wurtzite BeO (P63mc), +2% biaxial strain in the (10-10) plane by Tersoff (force field) → volume 7.7 Å³ per atom [experiment: unstrained BeO (P63mc): volume = 6.90 Å³/atom (diffraction)]
CsCl3 (R-3m) by hybrid DFT (HSE06) → volume 50.3 Å³ per atom
SrGaB2O6 (R-3) by DFT (r2SCAN) → volume 11.3 Å³ per atom
HfPtSi (Pnma) by DFT (PBEsol) → volume 15.7 Å³ per atom [experiment: volume = 15.91 Å³/atom (diffraction)]
MgIn2SeS3 (P1), uniaxial [100] strain of +1.2% by DFT (PBEsol) → volume 25.7 Å³ per atom
Ba2MgSe2Cl2 (I4/mmm) by PET-OMAD-S (machine-learned potential) → volume 29.7 Å³ per atom
Hf3Si2 (P4/mbm), (110) biaxial strain, ε = -2% by AM05 → volume 17.0 Å³ per atom
SbNO (P32) by PBEsol+D3 → volume 15.8 Å³ per atom
CsKBrI (R3m), -1% uniaxial strain along [0001] by PET-OMat-S (machine-learned potential) → volume 48.2 Å³ per atom
Pd7Au (C2/m) by PET-MAD-S 1.6 (machine-learned potential) → volume 15.3 Å³ per atom
BaO2 (Cmcm) by DFT (PBEsol) → volume 19.9 Å³ per atom [experiment: BaO2 (I4/mmm): volume = 16.33 Å³/atom (diffraction)]
Cd3Hg2Se5 (R3m), (10-10) biaxial strain, ε = +0.5% by DFT (PBEsol) → volume 28.5 Å³ per atom